Simulation summary

Crystal, Symmetry, Case, observed, Theory, Remark, Result
Ni2Co3Rh, "Amm2, orthorhombic", "(001) biaxial strain, ε = -2.4%", -, MACE-MPA-0 (machine-learned potential), -, strain energy 16.96 meV per atom; half-trace of the in-plane stress tensor (compression negative) -10.21 GPa
Pt3W2, "P3m1, trigonal", under an applied pressure of 12 GPa, -, LAK, -, D(E) averaged from about 0.2 eV below to about 0.2 eV above EF 0.725 states/eV per atom
In3Ag3Ni4, "P2/m, monoclinic", -, -, MACE-MPA-0 (machine-learned potential), -, lowest optical phonon frequency at Γ (imaginary shown as negative) 47.32 cm-1
Ba2AlGaSn2H2, P3m1, "+2.25% uniaxial strain along [0001], other dimensions held", -, r2SCAN meta-GGA, -, reciprocal of the direction-averaged inverse hole effective mass 0.114 m_e; strain energy 1.877 meV per atom; longitudinal stress in uniaxial tension (+) or compression (−) 1.220 GPa
Pb4SeSTe2, "I-4, tetragonal", -, -, MS1, -, theoretical Eg 0.64 eV
brookite TiO2, Pbca, -, "TiO2 (anatase, I41/amd): hole mass 0.8 m_e", DFT (PBEsol), -, reciprocal of the direction-averaged inverse hole effective mass 1.461 m_e
Pt4Rh3Mo, "I4/mmm, tetragonal", -, -, LAK, -, formation enthalpy -0.16 eV atom⁻¹
Fe5Si, P-3m1, -, -, DFT (PBEsol), -, formation enthalpy -0.26 eV atom⁻¹
Zn2CdSe2Te, "P3m1, trigonal", -, -, TASK, -, conduction-band effective mass 0.16 m_e
Pd5Zr3, "P4/mmm, tetragonal", -, -, DFT (PBEsol), -, D(E) averaged from about 0.2 eV below to about 0.2 eV above EF 0.519 states/eV per atom; shear modulus (VRH average) 49.44 GPa; VRH Young's modulus 135.0 GPa; C11 203.8 GPa; C12 171.6 GPa; C13 118.0 GPa
InGaMgS4, R3m, -, -, r2SCAN meta-GGA, -, elastic-constant Debye temperature TD 268.6 K
HfCo6Ge4, "P-6m2, hexagonal", -, -, DFT (PBEsol), -, C33 299.7 GPa; C44 105.8 GPa; Poisson's ratio νH in the Hill approximation 0.318; vL (polycrystal) 5.707 km/s; polycrystalline shear wave velocity 2.948 km/s; elastic-constant Debye temperature TD 423.6 K
CBr3F3Si, "C2/m, monoclinic", -, -, r2SCAN+SOC, doubtful, reciprocal of the direction-averaged inverse hole effective mass 2.394 m_e
Heusler AlCo2Ti, "Fm-3m, cubic", uniaxial strain ε = +2% along [001], unstrained AlCo2Ti (Fm-3m): ordered moment 0.35 μB (for Co), LDA+SOC, -, D(E) averaged from about 0.2 eV below to about 0.2 eV above EF 0.873 states/eV per atom; maximum atom-resolved spin moment 0.196 Bohr magnetons; maximum on-site orbital magnetic moment (absolute value) 0.002 Bohr magnetons
Mg2Sr2SiGe, "Pmc21, orthorhombic", -, -, MACE-MPA-0 (machine-learned potential), -, K0 42 GPa
C4H5N3O5, P-1, "-3.6% biaxial strain in the (001) plane, other dimensions held", -, DSH, -, theoretical Eg 5.20 eV
corrosive sublimate, "Fm-3m, cubic", -, HgCl2 (Pnma): band gap 4.4 eV, HSE06+D3, -, theoretical Eg 1.12 eV
CuPt6Cr, "P4/mmm, tetragonal", "P4/mmm ordering, 33% unlike pairs", -, DFT-LDA, -, net spin moment 0.22 Bohr magnetons per atom
InTi4N2S, "P-6m2, hexagonal", "(11-20) biaxial strain, ε = +1.2%", -, DFT (PBEsol), -, D(E) averaged from about 0.2 eV below to about 0.2 eV above EF 0.521 states/eV per atom; strain energy 4.014 meV per atom; half-trace of the in-plane stress tensor (compression negative) 4.030 GPa
BiTiO3, "Pm-3m, cubic", -, -, PBEsol+DMFT, -, largest lasting magnetic moment of any d shell in the paramagnetic regime 0.043 Bohr magnetons; max. d-shell μ_inst 1.095 Bohr magnetons; mass enhancement m*/m 1.014
Pt3SeS3Te2, "P3m1, trigonal", "P3m1 ordering, 33% unlike pairs", -, vdW-DF-C09, -, D(E) averaged from about 0.4 eV below to about 0.4 eV above EF 0.326 states/eV per atom
CoNi2In3, P4/mmm, -, -, WC, -, net spin moment 0.12 Bohr magnetons per atom
NbW7, P4/mmm, at 16 GPa, -, HSE06 hybrid DFT, -, atomic volume 15.3 Å^3/atom
GaKSe2, "I-42d, tetragonal", -, -, HSE06 hybrid DFT, -, theoretical Eg 2.78 eV